DFT results

Calculations on CuPt-ordered Ga₀.₅Al₀.₅As ((0001)-plane biaxial strain: -0.75%) with PBEsol on HSE06 bands+SOC yield a direction-averaged μe at 300 K of 2985 cm2/V·s, a mean mobility of electrons parallel to the strained plane at T = 300 K of 3258 cm2/V·s, an electron mobility μe normal to the strain plane at 300 K of 2438 cm2/V·s, a hole mobility at 300 K averaged over x, y and z of 360.0 cm2/V·s, a 300 K average hole mobility in the plane of the applied strain of 464.1 cm2/V·s and a hole drift mobility perpendicular to the plane of strain (T = 300 K) of 151.8 cm2/V·s.
Calculations on SrSiO3 (Pm-3m) (+3% uniaxial strain along [110]) with PBEsol on HSE06 bands+SOC yield a direction-averaged μe at 300 K of 283.2 cm2/V·s, a μe along the stress axis at 300 K of 301.6 cm2/V·s and an average electron mobility perpendicular to the stress at 300 K of 274.1 cm2/V·s.
Calculations on YZnAsO (P4/nmm, #129) with PBEsol on HSE06 bands+SOC yield a direction-averaged μe at 300 K of 100.8 cm2/V·s, a basal-plane electron mobility at 300 K of 130.1 cm2/V·s, an electron mobility along the c axis at 300 K of 42.26 cm2/V·s, a hole mobility at 300 K averaged over x, y and z of 51.34 cm2/V·s, a μh (⊥ c, 300 K) of 68.12 cm2/V·s and a 300 K hole mobility along the crystallographic c axis of 17.78 cm2/V·s.
Calculations on ZrSiC₂ (P3m1, #156) ((0001)-plane biaxial strain: +1.2%) with PBEsol on HSE06 bands+SOC yield a direction-averaged μe at 300 K of 603.1 cm2/V·s, a mean mobility of electrons parallel to the strained plane at T = 300 K of 898.1 cm2/V·s, an electron mobility μe normal to the strain plane at 300 K of 13.12 cm2/V·s, a hole mobility at 300 K averaged over x, y and z of 383.6 cm2/V·s and a 300 K average hole mobility in the plane of the applied strain of 536.4 cm2/V·s.
Calculations on HfPtSi (F4̄3m, #216) with PBEsol on HSE06 bands+SOC yield a direction-averaged μe at 300 K of 57.64 cm2/V·s, a μe along the stress axis at 300 K of 57.64 cm2/V·s, an average electron mobility perpendicular to the stress at 300 K of 57.64 cm2/V·s, a hole mobility at 300 K averaged over x, y and z of 129.1 cm2/V·s, a hole mobility parallel to the applied stress at 300 K of 129.1 cm2/V·s and an average hole mobility perpendicular to the stress at 300 K of 129.1 cm2/V·s.
With PBEsol on HSE06 bands+SOC, we obtain for ScGaAl2N4 (Cmmm) (+2.4% uniaxial strain along [100]) a direction-averaged μe at 300 K of 191.6 cm2/V·s, a μe along the stress axis at 300 K of 277.1 cm2/V·s, an average electron mobility perpendicular to the stress at 300 K of 148.8 cm2/V·s, a hole mobility at 300 K averaged over x, y and z of 79.53 cm2/V·s, a hole mobility parallel to the applied stress at 300 K of 39.23 cm2/V·s and an average hole mobility perpendicular to the stress at 300 K of 99.68 cm2/V·s.
With PBEsol on HSE06 bands+SOC, we obtain for ordered Cd₀.₅Zn₀.₅S (R3m, #160) (remark: doubtful) a direction-averaged μe at 300 K of 409.0 cm2/V·s, a basal-plane electron mobility at 300 K of 396.7 cm2/V·s, an electron mobility along the c axis at 300 K of 433.6 cm2/V·s, a μe along the stress axis at 300 K of 433.6 cm2/V·s, an average electron mobility perpendicular to the stress at 300 K of 396.7 cm2/V·s and a hole mobility at 300 K averaged over x, y and z of 34.25 cm2/V·s.
Calculations on ordered Sc₀.₇₅Al₀.₂₅N (Cmmm, #65) ((001)-plane biaxial strain: -1.5%) with PBEsol on HSE06 bands+SOC (remark: doubtful) yield a direction-averaged μe at 300 K of 944.5 cm2/V·s, a mean mobility of electrons parallel to the strained plane at T = 300 K of 832.0 cm2/V·s, an electron mobility μe normal to the strain plane at 300 K of 1170 cm2/V·s, a hole mobility at 300 K averaged over x, y and z of 612.4 cm2/V·s, a 300 K average hole mobility in the plane of the applied strain of 667.2 cm2/V·s and a hole drift mobility perpendicular to the plane of strain (T = 300 K) of 502.8 cm2/V·s.
Calculations on CuAu-ordered Ga₀.₅Al₀.₅N with PBEsol on HSE06 bands+SOC yield a direction-averaged μe at 300 K of 1100 cm2/V·s, a basal-plane electron mobility at 300 K of 1175 cm2/V·s, an electron mobility along the c axis at 300 K of 949.3 cm2/V·s, a hole mobility at 300 K averaged over x, y and z of 69.73 cm2/V·s, a μh (⊥ c, 300 K) of 74.39 cm2/V·s and a 300 K hole mobility along the crystallographic c axis of 60.39 cm2/V·s. In the lab, Ga0.5Al0.5N (alloy, P63mc) shows an electron mobility of 33.6 cm²/(V s) (film, doped, 1.4e+18 carriers per cm³, 295 K, Hall mobility, van der Pauw Hall effect) and an electron mobility of 74 cm²/(V s) (film, 4.4e+18 carriers per cm³, n-type, Si-In co-doped). In the lab, Ga0.5Al0.5N (alloy, wurtzite, P63mc) shows a hole mobility of 2.7 cm²/(V s) (film, 2.2e+17 carriers per cm³, p-type, Mg-doped, on AlN/sapphire template).
Calculations on orthorhombic silicon diselenide with PBEsol on HSE06 bands+SOC yield a direction-averaged μe at 300 K of 92.16 cm2/V·s and a hole mobility at 300 K averaged over x, y and z of 32.73 cm2/V·s.
With PBEsol on HSE06 bands+SOC, we obtain for ordered Hf₀.₅Ti₀.₅S₂ (P3̄m1, #164) ((0001)-plane biaxial strain: +1.2%) a direction-averaged μe at 300 K of 12.44 cm2/V·s, a mean mobility of electrons parallel to the strained plane at T = 300 K of 17.05 cm2/V·s, an electron mobility μe normal to the strain plane at 300 K of 3.229 cm2/V·s, a hole mobility at 300 K averaged over x, y and z of 33.13 cm2/V·s and a hole drift mobility perpendicular to the plane of strain (T = 300 K) of 71.17 cm2/V·s.
Calculations on Sc2InGaN4 (P3m1) (+0.8% uniaxial strain along [0001]) with PBEsol on HSE06 bands+SOC yield a direction-averaged μe at 300 K of 478.3 cm2/V·s, a μe along the stress axis at 300 K of 265.3 cm2/V·s, an average electron mobility perpendicular to the stress at 300 K of 584.7 cm2/V·s, a hole mobility at 300 K averaged over x, y and z of 21.72 cm2/V·s, a hole mobility parallel to the applied stress at 300 K of 0.045 cm2/V·s and an average hole mobility perpendicular to the stress at 300 K of 32.55 cm2/V·s.
Calculations on wurtzite zinc(II) oxide ((101̄0)-plane biaxial strain: -0.8%) with PBEsol on HSE06 bands+SOC yield a direction-averaged μe at 300 K of 338.9 cm2/V·s, a mean mobility of electrons parallel to the strained plane at T = 300 K of 322.5 cm2/V·s and an electron mobility μe normal to the strain plane at 300 K of 371.8 cm2/V·s. Experimentally, unstrained ZnO (wurtzite, P63mc) has an electron mobility of 200 cm²/(V s) (bulk).
Calculations on Ga3P2As (P3m1) (+3% biaxial strain in the (0001) plane) with PBEsol on HSE06 bands+SOC yield a direction-averaged μe at 300 K of 827.4 cm2/V·s, a mean mobility of electrons parallel to the strained plane at T = 300 K of 1175 cm2/V·s, an electron mobility μe normal to the strain plane at 300 K of 132.5 cm2/V·s, a hole mobility at 300 K averaged over x, y and z of 438.5 cm2/V·s, a 300 K average hole mobility in the plane of the applied strain of 208.8 cm2/V·s and a hole drift mobility perpendicular to the plane of strain (T = 300 K) of 897.9 cm2/V·s.
Calculations on 2H-tungsten disulphide (P6₃/mmc, #194) (+1% axial strain in the [112̄0] direction) with PBEsol on HSE06 bands+SOC yield a direction-averaged μe at 300 K of 117.5 cm2/V·s, a μe along the stress axis at 300 K of 135.5 cm2/V·s, an average electron mobility perpendicular to the stress at 300 K of 108.4 cm2/V·s, a hole mobility at 300 K averaged over x, y and z of 989.2 cm2/V·s, a hole mobility parallel to the applied stress at 300 K of 1228 cm2/V·s and an average hole mobility perpendicular to the stress at 300 K of 869.6 cm2/V·s.
Calculations on MgGa₂PbN₄ (I4̄2m, #121) with PBEsol on HSE06 bands+SOC yield a direction-averaged μe at 300 K of 1269 cm2/V·s, a basal-plane electron mobility at 300 K of 1333 cm2/V·s, an electron mobility along the c axis at 300 K of 1141 cm2/V·s, a hole mobility at 300 K averaged over x, y and z of 53.00 cm2/V·s, a μh (⊥ c, 300 K) of 57.65 cm2/V·s and a 300 K hole mobility along the crystallographic c axis of 43.70 cm2/V·s.